{"compound": "L10 AuCu", "space_group": "P4/mmm", "method": "PET-OMat-S (machine-learned potential)", "V/N [A^3/atom]": 14.9, "experiment": "volume 14.39 Å³/atom (diffraction)"}
{"compound": "2H-NbSe2", "system": "under biaxial strain of +0.5% in the (0001) plane", "method": "r2SCAN+D3(BJ)", "V/N [A^3/atom]": 21.8, "experiment": "unstrained NbSe2 (P63/mmc): volume 21.44 Å³/atom (diffraction)"}
{"compound": "tetragonal BaTiO3", "space_group": "P4mm", "system": "-0.5% biaxial strain in the (001) plane", "method": "PBEsol+U", "V/N [A^3/atom]": 12.7, "experiment": "unstrained BaTiO3 (P4mm): volume 12.85 Å³/atom (diffraction)"}
{"compound": "Al3NAs2", "space_group": "P3m1, trigonal", "method": "DFT-PBE", "V/N [A^3/atom]": 18.9}
{"compound": "SrAg2", "space_group": "Imma, orthorhombic", "system": "under biaxial strain of +3% in the (001) plane", "method": "DFT-PBE", "V/N [A^3/atom]": 27.2, "experiment": "unstrained SrAg2 (Imma): volume 25.57 Å³/atom (diffraction)"}
{"compound": "CdMg2O3", "space_group": "P3m1, trigonal", "method": "RPBE", "V/N [A^3/atom]": 14.1}
{"compound": "HfZrO4", "space_group": "P-4m2, tetragonal", "method": "DFT-r2SCAN", "V/N [A^3/atom]": 11.1}
{"compound": "cubic perovskite BaMoO3", "system": "under biaxial strain of +3% in the (110) plane", "method": "DFT-r2SCAN", "V/N [A^3/atom]": 13.7}
{"compound": "NbWMo3", "space_group": "Fmm2, orthorhombic", "system": "under biaxial strain of -1% in the (001) plane", "method": "revPBE", "V/N [A^3/atom]": 16.3}
{"compound": "BaTiTe3", "space_group": "P63/mmc, hexagonal", "method": "DFT-PBE", "V/N [A^3/atom]": 32.6}
{"compound": "CdGa2O4 spinel", "system": "-2% [110] uniaxial strain", "method": "DFT-PBE", "V/N [A^3/atom]": 11.8}
{"compound": "CaSrHf2O6", "space_group": "P4/mmm, tetragonal", "system": "under 2.5 GPa pressure", "method": "DFT-PBEsol", "V/N [A^3/atom]": 13.4}
{"compound": "Mg3P2", "space_group": "Pn-3m, cubic", "method": "DFT-PBE", "V/N [A^3/atom]": 21.8, "experiment": "volume 20.75 Å³/atom (diffraction)"}
{"compound": "Cs2Cd3P2Se", "space_group": "P6/mmm", "method": "PET-OMat-S+D3(BJ) (machine-learned potential)", "V/N [A^3/atom]": 54.3}
{"compound": "CuRhO2", "space_group": "R-3m", "system": "at 6 GPa", "method": "MS2", "V/N [A^3/atom]": 10.3, "experiment": "CuRhO2 (R-3m) at ambient pressure: volume 11.71 Å³/atom (diffraction)"}
{"compound": "VFeN2", "space_group": "P-4m2, tetragonal", "system": "-3% [100] uniaxial strain", "method": "MACE-MPA-0 (machine-learned potential)", "V/N [A^3/atom]": 9.7}
{"compound": "SnSi3C4", "space_group": "R3m", "method": "SevenNet-0 (machine-learned potential)", "V/N [A^3/atom]": 12.6}
{"compound": "face-centered cubic Ag", "system": "under 12 GPa pressure", "method": "DFT-r2SCAN", "V/N [A^3/atom]": 15.8, "experiment": "Ag (Fm-3m) at ambient pressure: volume 17.05 Å³/atom (293 K, diffraction)"}
{"compound": "Zr4CN3", "space_group": "Cmmm, orthorhombic", "method": "DFT (LDA)", "V/N [A^3/atom]": 11.9}
{"compound": "In3Ga4AlP8", "space_group": "Pm, monoclinic", "method": "PET-OMat-S (machine-learned potential)", "V/N [A^3/atom]": 22.8}
{"compound": "BeCo2O3", "space_group": "Imm2, orthorhombic", "system": "under biaxial strain of -3% in the (001) plane", "method": "DFT-PBE", "V/N [A^3/atom]": 9.5}
{"compound": "BiSbSe2Te", "space_group": "R3m, rhombohedral", "method": "PET-OMat-S+D3(BJ) (machine-learned potential)", "V/N [A^3/atom]": 29.2}
{"compound": "VAl", "space_group": "P-6m2, hexagonal", "system": "under biaxial strain of +4.5% in the (0001) plane", "method": "revPBE", "V/N [A^3/atom]": 15.9}
{"compound": "BaSrHf2O6", "space_group": "P4/mmm, tetragonal", "method": "DFT (LDA)", "V/N [A^3/atom]": 13.7}
{"compound": "Sc4Ga3AlN8", "space_group": "Pm, monoclinic", "method": "PET-OMAD-S (machine-learned potential)", "V/N [A^3/atom]": 12.4}
{"compound": "B2 PdMn", "method": "DFT-PBEsol", "remark": "not the ground state", "V/N [A^3/atom]": 14.5, "experiment": "volume 15.63 Å³/atom (diffraction)"}
{"compound": "CdMnS2", "space_group": "C2/m, monoclinic", "system": "under biaxial strain of +3% in the (001) plane", "method": "PET-OMat-S (machine-learned potential)", "V/N [A^3/atom]": 20.1}
{"compound": "In3GaN4", "space_group": "P3m1, trigonal", "system": "under biaxial strain of +3.6% in the (10-10) plane", "method": "CHGNet 0.3.0 (machine-learned potential)", "V/N [A^3/atom]": 15.4}
{"compound": "PbGeSi4N8", "space_group": "F-43m, cubic", "method": "GFN1-xTB (tight binding)", "V/N [A^3/atom]": 10.1}
{"compound": "CoNiIn2", "space_group": "P4/mmm, tetragonal", "method": "DFT (LDA)", "V/N [A^3/atom]": 14.4}
{"compound": "ScAg", "space_group": "P4/nmm, tetragonal", "method": "LAK", "V/N [A^3/atom]": 21.7, "experiment": "ScAg (Pm-3m): volume 19.86 Å³/atom (diffraction)"}
{"compound": "CrTiCN", "space_group": "Pmmm, orthorhombic", "method": "DFT-PBE", "V/N [A^3/atom]": 9.4}